{"formula": "zirconium molybdate", "case": "2D sheet, in-plane uniaxial ε = +3.2%, ⊥ shortest lattice translation", "xc": "HSEsol", "computed electronic band gap [eV]": 4.66}
{"formula": "monoclinic ordered Ga1.5Al0.5O3", "sg": "Cm, no. 8", "case": "at p = 10 GPa", "xc": "HSE06@PBE", "computed electronic band gap [eV]": 4.63, "experimental value": "Ga1.5Al0.5O3 (alloy, monoclinic beta, C2/m): band gap 5.15 eV (film, XPS energy loss onset)"}
{"formula": "rock-salt titanium carbide", "sg": "Fm-3m, no. 225", "xc": "DFT-PBEsol", "computed electronic band gap [eV]": 0.00}
{"formula": "cubic barium zirconate", "case": "uniaxially strained by +1.2% along [111]", "xc": "DFT (LDA)", "computed electronic band gap [eV]": 3.12, "experimental value": "unstrained BaZrO3 (cubic perovskite, Pm-3m): band gap 4.8 eV (powder, UV-visible spectroscopy)"}